formula & space group & case & expt. & theory & remark & result \\
\hline
Sn2La2O7 pyrochlore & - & - & - & r2SCAN & - & calculated density 6.75 g cm⁻³; energy relative to competing phases -120 meV/atom; crystal binding energy relative to isolated atoms 5.93 eV atom⁻¹ \\
Sr6CaSnB6O18 & R-3 & copper at an interstitial site & - & r²SCAN, against HSE06's band edges & - & donor transition level below the conduction band minimum 2.09 eV; depth ΔE of the deepest defect level from the closer of Ec and Ev 2.09 eV; defect acceptor level above the valence band edge 3.79 eV \\
Mg2MoO4 & P4122 & (001) surface & - & r²SCAN+U & - & cation-site CO adsorption energy -1.03 eV \\
PbBi2Nb2O9 & I4/mmm & - & - & r²SCAN+rVV10 & - & calculated density 8.47 g cm⁻³; energy relative to competing phases 22 meV/atom; crystal binding energy relative to isolated atoms 5.55 eV atom⁻¹ \\
tetragonal SrHfO3 & I4/mcm & - & SrHfO3 (Pnma): band gap = 6.1 eV (film, spectroscopic ellipsometry); SrHfO3 (perovskite): density = 7.74 g/cm³ (from unit-cell volume) & HSE06 & - & calculated smallest direct gap 5.79 eV; calculated density 7.62 g cm⁻³; energy relative to competing phases 8 meV/atom \\
Ba2MgB2O6 & R-3m & - & - & r2SCAN & - & calculated density 5.05 g cm⁻³; energy relative to competing phases -32 meV/atom; crystal binding energy relative to isolated atoms 6.22 eV atom⁻¹ \\
GaCa2SbO6 & R-3 & - & - & r2SCAN & - & mean atomic volume 11.5 Å³ per atom \\
NbZrSrBaO6 & P4mm & - & - & r2SCAN & - & maximum local moment m_max 0.25 Bohr magnetons; saturation magnetisation μ_0M_s 0.00 T; absolute value of the spin polarization at EF 0.00 %; energy change from FM to the most stable non-FM ordering -14 meV per magnetic atom \\
Li16Tl15AgZn16S32 & P1 & - & - & r²SCANh & with spin-orbit coupling & energy relative to competing phases 57 meV/atom \\
TaSc2N3 & Pnma & - & - & r2SCAN & - & net spin moment 0.00 μ_B/atom \\
ZnNiGd & P-62m & - & - & r2SCAN & - & mean atomic volume 17.9 Å³ per atom \\
LaPbO & P4/nmm & - & - & r2SCAN & - & mean atomic volume 24.3 Å³ per atom \\